[r2SCAN0] Rb2AgVS4 [Fddd, orthorhombic]: theoretical minimum vertical gap between the valence and conduction bands = 3.47 eV
[PBEsol] Li2GeO3 [Cmc21, orthorhombic]: maximum Gamma-point phonon wavenumber with the LO-TO correction = 875 cm⁻¹
[HSE06] hcp Tm [P63/mmc, hexagonal] (remark: 4f moments left out): net magnetic moment μ = 0.7 μ_B/atom; vs experiment: saturation moment per atom = 7.14 μB (extrapolated to 0 K)
[r2SCAN+rVV10] CeCoIn5 [P4/mmm, tetragonal]: a = 4.604 Å, lattice parameter c = 7.457 Å; vs experiment: a = 4.601, c = 7.54 Å (tetragonal)
[r2SCAN+D3] TlAsSe2 [P21/c]: mean atomic volume = 28 Å3/atom; vs experiment: volume = 27.29 Å³/atom (293 K, diffraction)
[PBE+D3] BaMnO3 [P63mc, hexagonal]: mean atomic volume = 13 Å3/atom; vs experiment: BaMnO3 (P63/mmc): volume = 13.03 Å³/atom (diffraction)
[BLYP] NASICON-type RbTi2(PO4)3: ΔEf = -2.6 eV atom⁻¹
[MS2] PrNi5 [P6/mmm, hexagonal] (remark: 4f moments left out): spin moment per Ni atom = 0.52 μ_B